[AM05] Ru₂HfY (space group P4/mmm, tetragonal), constrained to the ScHfRu₂ lattice: DOS near E_F (about ±0.2 eV) = 0.347 states/eV per atom, average electron speed at the Fermi level = 7.676 10⁵ m/s
[rev-vdW-DF2] ordered NbW₀.₅Mo₀.₅S₄ (space group Pmm2, orthorhombic), +1% equibiaxial strain in (010): average volume per atom = 18.5 A^3/atom
[revPBE+D3(BJ)] TlSbI₄ (space group Cmmm, orthorhombic): m_h* (harmonic average over directions) = 0.364 m0
[GGA-PBE] Al₇NiDy₂ (space group I4₁md, tetragonal): a-axis lattice constant = 5.878 Å, c-axis length = 21.75 Å
[GGA-PBEsol] Zr₂SiN₄ (space group I4̄2d, tetragonal): ρ_calc = 5.072 g/cm³, average nearest-neighbor distance = 1.841 Å, a-axis lattice constant = 7.248 Å, c-axis length = 6.645 Å, avg. NN distance at the Zr site (4 neighbors) = 2.123 Å
[GGA-PBE] MoPb2 (space group P6222): E_f = 0.72 eV/atom
[optB88-vdW] LiAg2 (space group P-3m1): average volume per atom = 17.1 A^3/atom
[GGA-PBEsol] ZrO2 (space group P42/nmc), -1% uniaxial strain along [110] (remark: without LO-TO splitting): maximum zone-center phonon frequency (no LO-TO splitting) = 646 cm^-1 [lab value: unstrained ZrO2 (tetragonal, P42/nmc): highest zone-centre phonon 648 cm⁻¹ (powder, Raman spectroscopy)]
[r²SCAN] h-BN (space group P6₃/mmc, hexagonal), ε = -3% along [112̄0], all other strain components zero: calculated electronic band gap = 4.27 eV [lab value: unstrained BN (h-BN, P63/mmc): band gap 5.97 eV (approximate)]
[GGA-PBE] wurtzite SiGe (space group P63mc): average volume per atom = 22.1 A^3/atom
[RPBE] Y₂MgTe₄ (space group P6̄m2, hexagonal), +2% equibiaxial strain in (0001): calculated smallest valence-to-conduction band gap at the same k-point = 1.285 eV
[GGA-PBE] PbGe3Si2N8 (space group Pm), -3.6% uniaxial strain along [010], other dimensions held: effective mass of electrons = 0.36 m0
[HSE] Mg₂BaSb₂ (space group P3̄m1, trigonal): calculated electronic band gap = 1.41 eV
[LDA] MoCo3GeSi3 (space group R3), at 2 GPa: DOS near E_F (about ±0.2 eV) = 0.720 states/eV per atom
[GGA-PBEsol] Ta2O5 (space group Pmmn), -1.5% biaxial strain in the (010) plane: m_h* (harmonic average over directions) = 2.062 m0
[HSE] ordered ScIn₀.₅Al₀.₅O₃ (space group P6̄m2, hexagonal), P = 16 GPa: calculated smallest valence-to-conduction band gap at the same k-point = 5.058 eV
[GGA-PBE] SnSi₂C₃ (space group Cm, monoclinic), +0.75% equibiaxial strain in (001): longest Sn bond length in the first coordination shell = 2.172 Å, strain perpendicular to the (001) plane = -0.223 %
[rev-vdW-DF2] tausonite (TiSrO₃), P = 5 GPa: calculated smallest valence-to-conduction band gap at the same k-point = 2.205 eV [lab value: TiSrO3 (perovskite, Pm-3m) at ambient pressure: smallest direct gap 3.75 eV (ellipsometry)]
[GGA-PBE] wurtzite GaSb (space group P63mc), -1% uniaxial strain along [11-20] (remark: doubtful: the gap is so narrow that the bands may be crossed or inverted): calculated smallest valence-to-conduction band gap at the same k-point = 0.030 eV [lab value: GaSb (P63mc): band gap 0.84 eV (nanostructure, monochromated valence EELS onset)]
[GGA-PBEsol] AlYO₃ (space group R3̄c, rhombohedral), [0001], [11̄00] shear strain component = +1.12%: wavenumber of the lowest-lying optical phonon at the Brillouin zone centre (negative if imaginary) = -33.58 cm^-1, ⟨ε_∞⟩ = 4.278, directionally averaged long-wavelength refractive index = 2.068 [lab value: unstrained AlYO3 (Pnma): refractive index 1.95 (298 K, Ce-activated); unstrained AlYO3 (orthorhombic distorted perovskite (Pbnm), Pnma): electronic permittivity 3.7 (single crystal, along c, 300 K, spectroscopic ellipsometry)]
[optB88-vdW] ordered NaSn₀.₅Ge₀.₅Cl₃ (space group P4/mmm, tetragonal), P = 8 GPa: DOS near E_F (about ±0.2 eV) = 0.079 states/eV per atom
[GGA-PBEsol] MoTi₃Si₃Ge (space group Pm, monoclinic) (remark: doubtful: it relaxed to a cell whose proportions differ from the given one's by over 8%): E_f = -0.48 eV/atom
[HSE06@PBE] ordered Ge₀.₆Sn₀.₄Te (space group C2/m, monoclinic): calculated electronic band gap = 0.34 eV
[non-SCC DFTB (tight binding)] β-Si₃N₄ (space group P6₃/m, hexagonal): elastic constant C44 = 87.17 GPa, ν (Hill average) = 0.348, Vickers hardness (empirical model) = 16.05 GPa, aggregate compressional wave velocity V_P = 11.99 km s⁻¹, transverse elastic wave velocity in the polycrystal = 5.781 km s⁻¹, Debye temperature (elastic) = 884.5 K [lab value: C44 117 GPa (β, ceramic, single-crystal constants from X-ray elastic constants via Kröner model, gas-pressure sintered, X-ray diffraction sin²ψ), Poisson's ratio 0.26 (ceramic, hot-pressed, 0% open porosity), Vickers hardness 1800 kgf/mm², or 17.65 GPa (ceramic, hot-pressed sintered body), longitudinal speed of sound 10600 m/s (β, ceramic, sintered, acicular grains in fine-grained matrix); Si3N4 (amorphous): Debye temperature 985 K; Si3N4 (phase not stated): transverse speed of sound 6.3 km/s]
[GGA-PBEsol] Mg3Cu5S7Se (space group P3m1): DOS near E_F (about ±0.4 eV) = 0.563 states/eV per atom
[GGA-PBEsol] Al₂FeLa₃O₉ (space group P4/mmm, tetragonal), -3% equibiaxial strain in (001) (remark: doubtful): magnetization M = 0.16 μ_B/atom
[GGA-PBEsol] GaAlO3 (space group R3c): a-axis lattice constant = 4.890 Å, c-axis length = 13.20 Å, ρ_calc = 5.273 g/cm³, average nearest-neighbor distance = 1.885 Å
[Tersoff (force field)] Si (space group Ia3̄, cubic) (remark: without LO-TO splitting): maximum zone-center phonon frequency (no LO-TO splitting) = 516 cm^-1 [lab value: Si (Fd-3m): highest zone-centre phonon 520.9 cm⁻¹ (Raman)]
[GGA-PBE] Zr₂HfSr₃O₉ (space group P4/mmm, tetragonal): average volume per atom = 14.4 A^3/atom
[GGA-PBE] AlB2-type HfB2 (space group P6/mmm), -1.5% uniaxial strain along [0001]: average volume per atom = 9.9 A^3/atom [lab value: unstrained HfB2 (P6/mmm): volume 9.90 Å³/atom (diffraction)]
[GGA-PBE] ordered Sn₀.₅Si₀.₅O₂ (space group Cmmm, orthorhombic): E_f = -1.93 eV/atom
[GGA-PBEsol] Pt₃Fe₂Mn (space group P4/mmm, tetragonal): DOS near E_F (about ±0.2 eV) = 0.660 states/eV per atom, spin polarization near the Fermi level = -38.21 %, largest on-site spin moment = 4.010 Bohr magnetons